Simulation summary

Calculations on Hf₂Ni₆Pt [C2/m] with r2SCAN meta-GGA yield a volume of 13.2 Å³ per atom.

With r2SCAN+rVV10, we obtain for Cu₈Cd₃Sn₄NbTe₈Se₈ [Cm] a formation energy of -0.28 eV per atom.

With r2SCAN meta-GGA, we obtain for Ni₂NbIn [Fm3̄m] a volume of 14.5 Å³ per atom.

With DFT-LDA, we obtain for Ti₆Ge₅(001) [Ibam] a surface energy of 1.97 J/m².

With HSEsol, we obtain for Ag₈In₈AsTe₇Se₈ [C2] a density of 5.97 g/cm³ and an energy above competing phases of 46 meV/atom.

With a hydrogen-like model (on r2SCAN+rVV10's band mass), we obtain for zinc in an interstitial position in Sn₃S₄ [C2/m] (remark: a hydrogen-like estimate) a defect's donor level, below the conduction-band bottom of 0.00 eV and a defect's deepest level, from the nearer band edge of 0.01 eV.

Calculations on Hf₂(CN₂)N₂ [P3̄m1] (gap: HSE06, wavelength: 589, thickness: 500) with r2SCAN with independent particles and HSE06's gap, where absorption reaches 1 per μm (remark: by direct transitions alone, 0.68 eV above the indirect gap) yield a photon energy at which absorption reaches 1 per μm of 4.22 eV.

With r2SCAN meta-GGA, we obtain for chalcopyrite MgSnAs₂(110) (remark: on (110), C next to Sn, H to As) a barrier to splitting adsorbed CH4 in r2SCAN of 1.65 eV, a barrier to splitting gaseous CH4 in r2SCAN of 1.506 eV, an energy of CH4's fragments side by side in r2SCAN of -0.18 eV and a transition-state energy for splitting CH4 in r2SCAN of 1.51 eV.

With DFT (PBEsol), we obtain for YRu2 [P63/mmc] a shear modulus of 48 GPa and a Young's modulus of 132 GPa.

With r2SCAN meta-GGA, we obtain for Mn₂Si(101̄2) [P6₃/mmc] (remark: perhaps lowered by a distortion) a surface energy of 1.61 J/m².

Calculations on Ga(IO3)3 [P63] with QSGW yield a calculated band gap of 6.96 eV. In the lab, it shows a band gap of 3.94 eV (powder, optical measurement).

With DFT-LDA, we obtain for TaNb₄Se₂S₂ [C2/m] a shear modulus of 69 GPa and a Young's modulus of 179 GPa.